GdNi5 (P6/mmm): calculated and measured properties

Lattice constant c: calculated: GGA-PBEsol 3.901 Å | expt.: 3.965 Å (D2d); 3.965 Å (X-ray diffraction); 3.964 Å (CaZn5 type, X-ray diffraction); 3.968 Å (CaCu5 type)
Net moment: calculated: WC 1.369 μB/atom; r²SCAN 0.865 μB/atom; rSCAN 1.466 μB/atom; LDA+U 0.987 μB/atom; GGA-PBEsol 1.373 μB/atom; PBEsol+U 0.937 μB/atom; TPSS 1.415 μB/atom | expt.: 1.087 μB (saturation moment per atom, polycrystal, 2 K, SQUID magnetometry up to 7 T)
Density: calculated: GGA-PBEsol 9.517 g/cm³; r²SCAN 9.35 g/cm³ | expt.: 9.07 g/cm³ (CaCu5 type, X-ray density from lattice constants)